First-principles data

With LAK, we obtain for orthorhombic AlGaRu (Pmmm) a volume of 17.3 Å³ per atom.

With hybrid DFT (HSE06), we obtain for orthorhombic lanthanum indium oxide (Pnma) a volume of 14.0 Å³ per atom. When it is measured, the volume is 13.97 Å³/atom (295 K, diffraction).

Calculations on trigonal GaInN₃Sc (P3m1) (uniaxially strained by +0.75% along [0001]) with MACE-MPA-0 (machine-learned potential) yield a volume of 11.4 Å³ per atom.

Calculations on HgZn3STe3 (P3m1) with PBEsol+U yield a volume of 26.7 Å³ per atom.